{"compound": "2H-GaS", "system": "2D sheet, 1L", "method": "PBE+D3(BJ)", "enthalpy of formation [eV atom⁻¹]": -0.7}
{"compound": "Ge4Te3Se", "system": "sheet", "method": "PW91", "electron affinity χ [eV]": 3.4}
{"compound": "CSi (10-10) surface", "space_group": "P63/mmc, No. 194", "system": "d_slab = 9.9 Å", "method": "PBE", "electronic density of states near the Fermi level (within about 0.2 eV) [states/eV per atom]": 0.435}
{"compound": "C5Mo6", "space_group": "C2/m, No. 12", "method": "PBE", "min. internuclear distance [Å]": 1.997}
{"compound": "Hg2ZnSTe2", "space_group": "Imm2", "system": "(010) surface, 8.8 Å film", "method": "PBE+D3", "electron affinity χ [eV]": 4.1}
{"compound": "SeTeZr", "system": "Bi at the Te position in a sheet, in-plane strain ε_xx = ε_yy = -2%, 25% Bi", "method": "PBEsol", "electron work function [eV]": 5.0}
{"compound": "In2Ga2N3As", "space_group": "Pm", "system": "neutral N vacancy (site 3 of 3), 32-atom cell, from the pure elements", "method": "LAK", "remark": "doubtful: it includes the strain energy of another functional's geometry", "ΔE_f [eV]": 2.4}
{"compound": "VFe", "system": "(110) film, about 10 Å thick, with Al for the outermost V", "method": "PBEsol", "net spin moment [μB/atom]": 0.2}
{"compound": "CHf2N (100) surface", "space_group": "C2/m, No. 12", "system": "d_slab = 4.9 Å", "method": "PBE", "mean nearest-neighbour distance [Å]": 2.227, "distance between the top and bottom atomic planes of the slab [Å]": 3.178, "min. internuclear distance [Å]": 2.208}
{"compound": "eta-AuSn4", "space_group": "Ccce, No. 68", "method": "r2SCAN", "enthalpy of formation [eV atom⁻¹]": 0.0, "expt.": "AuSn4 (phase not stated): formation enthalpy = -9.25 kcal/mol, or -0.0802 eV/atom (298.15 K)"}
{"compound": "frohbergite (FeTe2)", "system": "(001) slab, d_slab = 11.5 Å", "method": "LDA", "remark": "doubtful", "surface energy γ [J m⁻²]": 1.2}
{"compound": "Ni2GeSi", "space_group": "Pmn21", "system": "(100) surface, 5.1 Å film", "method": "PBE", "mean nearest-neighbour distance [Å]": 2.289, "distance between the top and bottom atomic planes of the slab [Å]": 3.380, "min. internuclear distance [Å]": 2.245}
{"compound": "HfSnO4", "space_group": "Cmmm", "system": "under -0.8% of biaxial strain in the (010) plane ({110} on the underlying tetragonal axes)", "method": "SCAN", "theoretical widest DOS gap near the Fermi level E_F [eV]": 3.147, "theoretical energy gap between occupied and unoccupied states [eV]": 3.147}
{"compound": "Ba4NbO12Sc2Ta", "space_group": "I4/mmm, No. 139", "method": "optB88-vdW", "remark": "doubtful: it includes the strain energy of another functional's geometry", "enthalpy of mixing ΔH_mix from the P4/mmm end members Ba2ScTaO6 and Ba2ScNbO6 [meV/atom]": -0.110}
{"compound": "BiSb3S3Te3", "space_group": "Cm", "system": "sheet, 1 layer", "method": "rev-vdW-DF2", "remark": "doubtful", "ionization potential (IP) [eV]": 5.5}
{"compound": "As2FeMnNa", "space_group": "Cmme, No. 67", "method": "PBEsol", "theoretical bandgap [eV]": 0.0}
{"compound": "S2W", "system": "neutral S vacancy in a sheet, 36 atoms/cell", "method": "PBEsol", "thickness between the outermost atoms [Å]": 3.254, "average nearest-neighbor outward relaxation at the defect site [Å]": -0.022, "maximum atomic displacement in the host lattice [Å]": 0.092}
{"compound": "CdI2-type NiTe2", "method": "rev-vdW-DF2", "electronic density of states near the Fermi level (within about 0.4 eV) [states/eV per atom]": 0.544}
{"compound": "SeV (10-10) surface", "space_group": "P63/mmc, No. 194", "system": "d_slab = 15.8 Å", "method": "PBEsol", "net spin moment [μB/atom]": 1.0}
{"compound": "low quartz (O2Si)", "system": "(0001) slab, d_slab = 7.3 Å", "method": "PBE+D4", "theoretical bandgap [eV]": 3.6, "expt.": "O2Si (P3221): optical gap = 8.5 eV (the onset of absorption, not the exciton's peak, at 80 K, by optical absorption, on a single crystal)"}
{"compound": "r-Al2Ti", "system": "Nb at the Ti position, site fraction 1/8", "method": "TPSS", "electronic density of states near the Fermi level (within about 0.4 eV) [states/eV per atom]": 0.456}
{"compound": "L11 NiCu", "space_group": "R-3m", "system": "(10-10) surface, 4.3 Å film", "method": "PBEsol", "surface energy γ [J m⁻²]": 2.3}
{"compound": "Fe2SSe", "space_group": "P4mm, No. 99", "system": "2D sheet, 1L", "method": "LDA", "electronic density of states near the Fermi level (within about 0.2 eV) [states/eV per atom]": 0.615}
{"compound": "Cd3SSe2", "space_group": "Cmc21, No. 36", "method": "PBEsol", "enthalpy of formation [eV atom⁻¹]": -0.6}